According to r2SCAN+rVV10, Sc3P2Te in P63/mmc has a shear modulus G of 65 GPa and a Young's modulus of 157 GPa.
At the r²SCAN level, Mn6AlSi in P4/mmm shows a shear modulus G of 87 GPa and a Young's modulus of 213 GPa.
At the r²SCAN level, La3Pd8Sb4 in Fm-3m shows a shear modulus G of 25 GPa and a Young's modulus of 70 GPa.
According to r²SCAN, LaNiGa2 in C2/m has a shear modulus G of 48 GPa and a Young's modulus of 121 GPa.
According to r²SCAN, Tl3Au5S4 in R-3m has a shear modulus G of 4 GPa and a Young's modulus of 12 GPa.
According to r²SCAN, In2AlS4 in Fd-3m has a shear modulus G of 25 GPa and a Young's modulus of 69 GPa.
At the r2SCAN+rVV10 level, Sn3GeO4 in R3 shows a shear modulus G of 24 GPa and a Young's modulus of 59 GPa.
According to r²SCAN, Sr6TeO6F6 in R-3 has a shear modulus G of 37.9 GPa and a Young's modulus of 99 GPa.
According to r²SCAN, ordered Al2CSe0.5S0.5 in I-4 has a shear modulus G of 71 GPa and a Young's modulus of 177 GPa.
According to r2SCAN+rVV10, KGaGeAs2 in R3m has a shear modulus G of 30 GPa and a Young's modulus of 74 GPa.
At the r2SCAN+rVV10 level, MnGa2GeN4 in I-42m shows a shear modulus G of 92 GPa and a Young's modulus of 236 GPa.
At the r2SCAN+rVV10 level, LiMgGa2AlTe4 in P2_1/c shows a shear modulus G of 14 GPa and a Young's modulus of 38 GPa.
According to r²SCAN, LiCuAl7O14H5 in R3m has a shear modulus G of 84 GPa and a Young's modulus of 217 GPa.
At the r2SCAN+rVV10 level, HgCd2BeTe4 in I-42m shows a shear modulus G of 18 GPa and a Young's modulus of 48 GPa.
According to r2SCAN+rVV10, Ca2Bi2Te2S3 in P-3m1 has a shear modulus G of 22 GPa and a Young's modulus of 56 GPa.
At the r²SCAN level, Cs2KFeF6 in Fm-3m shows a shear modulus G of 20 GPa and a Young's modulus of 51 GPa.
According to r2SCAN+rVV10, ordered CsSn0.5Ge0.5Te2 in P2_1/c has a shear modulus G of 7 GPa and a Young's modulus of 19 GPa.
Measurements on Mg2GeO4 (Fd-3m) find a shear modulus of 110 GPa (spinel, single crystal, 298 K). At the r²SCAN level, spinel magnesium orthogermanate shows a shear modulus G of 109 GPa and a Young's modulus of 271 GPa.
According to r2SCAN+U, Na2NiTiO4 in C2/c has a shear modulus G of 79 GPa and a Young's modulus of 197 GPa.
When InAs (F-43m) is measured, the shear modulus is 28 GPa and the Young's modulus is 74 GPa. At the r2SCAN+rVV10 level, indium(III) arsenide (InAs) in R3m shows a shear modulus G of 28 GPa and a Young's modulus of 73 GPa.
According to r2SCAN+U, CoAuO2 in Pna2_1 has a shear modulus G of 18 GPa and a Young's modulus of 51 GPa.
At the r²SCAN level, ordered Mg0.5Zn0.5F2 in Cmmm shows a shear modulus G of 45 GPa and a Young's modulus of 119 GPa.
At the r²SCAN level, Cs2MgCl4 in Pnma shows a shear modulus G of 5 GPa and a Young's modulus of 14 GPa.
According to r²SCAN, ErGa3 in Pm-3m has a shear modulus G of 41 GPa and a Young's modulus of 104 GPa.
At the GGA-PBEsol level, W2Re4CN in P-6m2 shows a shear modulus G of 203 GPa and a Young's modulus of 520 GPa.
In experiments on SnS (Pnma), the shear modulus is 23.11 GPa (polycrystal, 97% dense, ultrasonic speeds) and the Young's modulus is 39.6 GPa (ultrasonic pulse echo). At the r2SCAN+rVV10 level, tin(II) sulfide (SnS) in P2_13 shows a shear modulus G of 5 GPa and a Young's modulus of 15 GPa.
At the r²SCAN level, Zr3S4 in Cmmm shows a shear modulus G of 52 GPa and a Young's modulus of 133 GPa.
According to r2SCAN+rVV10, lead(II) iodate (Pb(IO3)2) in P2_1 has a shear modulus G of 16 GPa and a Young's modulus of 42 GPa.
At the r²SCAN level, cesium orthovanadate (Cs3VO4) in Pnma shows a shear modulus G of 10 GPa and a Young's modulus of 27 GPa.
According to r²SCAN, Mn3GeAs4 in I-42m has a shear modulus G of 11 GPa and a Young's modulus of 31 GPa.
At the r²SCAN level, MgInAlS4 in I-4 shows a shear modulus G of 21 GPa and a Young's modulus of 52 GPa.
At the r²SCAN level, ordered ZnGa0.5Al0.5 in P4/mmm shows a shear modulus G of 20 GPa and a Young's modulus of 57 GPa.